DFT results

Formula, Symmetry, Case, Theory, Formation enthalpy [eV atom⁻¹], measured
LiLuTl2, #225, -, r2SCAN meta-GGA, -0.32, -
AlWO4, #12, -, r2SCAN meta-GGA, -2.71, -
strontium thiocyanate, #71, -, r2SCAN meta-GGA, -0.51, -
LiZr2Te3, R3m, -, HSE06 hybrid DFT, -1.09, -
Mg4Tl3Ge4, #12, -, r2SCAN meta-GGA, 0.07, -
ScAlH6, #148, -, r2SCAN meta-GGA, -0.17, -
Ti6PdSb, #200, -, r2SCAN meta-GGA, -0.39, -
PbSb2O6-type strontium metaantimonate, #162, -, HSE06 hybrid DFT, -1.93, -
KLi6TaO6, #166, -, r2SCAN meta-GGA, -2.39, -
CsInCl4, #62, -, r2SCAN+rVV10, -1.77, -
magnesium molybdate, #63, -, DFT-LDA, -2.56, "MgMoO4 (C2/m): formation enthalpy -329.9 kcal/mol, or -2.384 eV/atom (298 K)"
NaBaRh4As4, #65, -, r2SCAN+rVV10, -0.77, -
orthoenstatite-type magnesium metagermanate, -, -, r2SCAN meta-GGA, -2.35, MgGeO3 (phase not stated): formation enthalpy -1208.3 kJ/mol (298 K)
NiAsP, P213, -, r2SCAN meta-GGA, -0.33, -
YZr2S4, #12, -, r2SCAN meta-GGA, -2.00, -
TlSe-type InGaTe2, -, -, HSE06 hybrid DFT, -0.37, -
Ra2MgCl6, Fm-3m, -, HSE06 hybrid DFT, -2.43, -
potassium difluorodioxoiodate, #29, -, r2SCAN meta-GGA, -1.54, "formation enthalpy -876.5 kJ/mol (298 K, solution calorimetry)"
Cs2IrInH6, #225, -, r2SCAN+rVV10, -0.26, -
Nd3NbO7, #36, -, r2SCAN meta-GGA, -3.52, -
Sm2MoSiO8, #2, spin-unpolarized, r2SCAN meta-GGA, -3.15, -
YThP2, #59, -, r2SCAN meta-GGA, -1.81, -
NaBaAu4, #191, -, r2SCAN meta-GGA, -0.55, -
(NO2)BrF4, C2/m, -, r2SCAN+D4, -0.74, -